Calculated properties

rhombohedral MnTiO3 in R3c, no. 161, at p = 4 GPa by r²SCAN => computed band gap 1.56 eV
AgInS2 in R-3m by GGA-PBEsol => atomic volume 19.1 Å^3/atom [measured: volume = 19.76 Å³/atom (diffraction)]
rhombohedral Mg2Zn5O7 in R3m, no. 160, at p = 4 GPa by GGA-PBEsol => atomic volume 11.5 Å^3/atom
rutile-type CoF2, under biaxial strain of -1.2% in the (001) plane by r2SCAN+rVV10 => total magnetic moment per atom 0.00 μ_B/atom
rutile-type FeF2, under biaxial strain of +1% in the (001) plane by GGA-PBEsol => largest atomic spin magnetic moment 3.440 μB [measured: unstrained FeF2 (rutile, P42/mnm): ordered moment = 3.93 μB (single crystal, for Fe, high-energy nonresonant magnetic x-ray diffraction)]
monoclinic KSrFe4As4 in C2/m, no. 12, +1% [001] uniaxial strain, lateral dimensions fixed by GGA-PBEsol => density of states within about 0.2 eV of the Fermi energy 0.805 states/eV per atom
O3-NaScO2, under biaxial strain of +3% in the (0001) plane by rev-vdW-DF2 => E_strain 19.89 meV per atom, average in-plane normal stress (+ tensile, − compressive) 8.669 GPa
trigonal VSnHfSe6 in P3m1, no. 156, constrained to the VSnPtSe6 lattice by rev-vdW-DF2 => mean NN distance 2.634 angstrom, average nearest-neighbor distance at the 6-coordinate Hf site 2.662 angstrom
LaTiAl2O6 in R32 by GGA-PBE => ΔHf -2.94 eV atom⁻¹
orthorhombic LiHfZr2 in Pmm2, no. 25, at p = 6 GPa by LDA => computed band gap 0.00 eV
rhombohedral ZrC in R-3m, no. 166 by PET-OMAD-S (machine-learned potential) => ΔHf 0.19 eV atom⁻¹ [measured: ZrC (Fm-3m): formation enthalpy = -192 kJ/mol]
Fe3CoNi8 in Pmmm, -3.6% biaxial strain in the (001) plane by GGA-PBEsol => atomic volume 10.2 Å^3/atom
orthorhombic PdPb4 in Ccce, no. 68, +0.5% [010] uniaxial strain by EAM (force field) => atomic volume 28.9 Å^3/atom
L21 MnNi2Sn, -1% [110] uniaxial strain by GGA-PBEsol => total magnetic moment per atom 0.98 μ_B/atom [measured: unstrained MnNi2Sn (Fm-3m): saturation moment per atom = 1.012 μB (saturation magnetisation)]
wurtzite AlSb in P63mc by GGA-PBE => mass per unit volume 4.104 g/cc, mean NN distance 2.691 angstrom, a 4.387 angstrom, length of lattice vector c 7.221 angstrom, average nearest-neighbor distance at the 4-coordinate Sb site 2.694 angstrom [measured: AlSb (F-43m): density = 4.26 g/cm³ (300 K)]
trigonal TiSi2C3 in P3m1, no. 156, under biaxial strain of -1.5% in the (0001) plane by PET-OMat-S (machine-learned potential) => atomic volume 11.2 Å^3/atom